[MACE-MPA-0 (machine-learned potential)] KScHf2O6 (Amm2): shear modulus (Hill average) = 64.10 GPa, Young's modulus (Hill average) = 165.7 GPa, Poisson's ratio (Hill average) = 0.293, longitudinal speed of sound in a polycrystal = 5.873 km/s, transverse speed of sound in a polycrystal = 3.180 km/s, elastic Debye temperature = 437.7 K
[PBEsol] lead(II) selenide (Fm-3m), on the lattice of PbS: shear modulus (Hill average) = 36.02 GPa, Young's modulus (Hill average) = 94.24 GPa, elastic constant C11 = 212.2 GPa, elastic constant C12 = 16.83 GPa, elastic constant C44 = 15.65 GPa, Poisson's ratio (Hill average) = 0.308 [experiment: unstrained PbSe (Fm-3m): shear modulus 25.3 GPa (300 K, from measured sound speeds, ultrasonic pulse-echo), Young's modulus 64.8 GPa, C11 123.7 GPa (300 K), C12 19 GPa (300 K), Poisson's ratio 0.28; unstrained PbSe (rock salt, Fm-3m): C44 15.9 GPa (298 K)]
[PET-OMAD-S (machine-learned potential)] Mg3Sn (Pm-3m): shear modulus (Hill average) = 26.15 GPa, Young's modulus (Hill average) = 66.99 GPa, elastic constant C11 = 75.78 GPa, elastic constant C12 = 38.52 GPa, elastic constant C44 = 32.83 GPa, Poisson's ratio (Hill average) = 0.281
[PBE+U] titanium orthosilicate (F-43m): shear modulus (Hill average) = 25.88 GPa, Young's modulus (Hill average) = 72.05 GPa, elastic constant C11 = 133.5 GPa, elastic constant C12 = 100.0 GPa, elastic constant C44 = 34.67 GPa
[PET-OMAD-S (machine-learned potential)] Ta4WC5 (C2/m): shear modulus (Hill average) = 150.4 GPa, Young's modulus (Hill average) = 388.9 GPa
[SevenNet-l3i5 (machine-learned potential)] BiYO2Te (I4mm): shear modulus (Hill average) = 26.31 GPa, Young's modulus (Hill average) = 69.39 GPa, elastic constant C11 = 138.8 GPa, elastic constant C12 = 57.72 GPa, elastic constant C13 = 33.28 GPa, elastic constant C33 = 79.28 GPa
[SevenNet-l3i5+D3(BJ) (machine-learned potential)] beta-magnesium arsenide (P-3m1): shear modulus (Hill average) = 23.71 GPa, Young's modulus (Hill average) = 62.82 GPa, elastic constant C11 = 102.7 GPa, elastic constant C12 = 56.67 GPa, elastic constant C13 = 38.27 GPa, elastic constant C33 = 77.95 GPa
[MACE-MPA-0 (machine-learned potential)] InBSb2 (R3m): shear modulus (Hill average) = 14.37 GPa, Young's modulus (Hill average) = 38.39 GPa, elastic constant C11 = 51.40 GPa, elastic constant C12 = 18.83 GPa, elastic constant C13 = 56.77 GPa, elastic constant C33 = 119.8 GPa
[PBE] ordered Hg0.5Zn0.5Se (P3m1): shear modulus (Hill average) = 17.91 GPa, Young's modulus (Hill average) = 47.76 GPa, elastic constant C11 = 68.94 GPa, elastic constant C12 = 36.99 GPa, elastic constant C13 = 31.78 GPa, elastic constant C33 = 93.35 GPa
[PBEsol] B3 zinc(II) oxide: shear modulus (Hill average) = 39.51 GPa, Young's modulus (Hill average) = 108.7 GPa, elastic constant C11 = 170.9 GPa, elastic constant C12 = 132.6 GPa, elastic constant C44 = 63.80 GPa [experiment: ZnO (P63mc): Young's modulus 120 GPa (303 K); ZnO (zincite, P63mc): shear modulus 46.8 GPa (single crystal, 298 K)]
[PET-OMat-S (machine-learned potential)] PdNi3Ti2Si2 (Pmm2): shear modulus (Hill average) = 30.01 GPa, Young's modulus (Hill average) = 84.92 GPa
[SevenNet-0 (machine-learned potential)] ordered CdSe0.5Te0.5 (P3m1): shear modulus (Hill average) = 9.21 GPa, Young's modulus (Hill average) = 25.48 GPa, elastic constant C11 = 45.98 GPa, elastic constant C12 = 30.90 GPa, elastic constant C13 = 28.72 GPa, elastic constant C33 = 59.21 GPa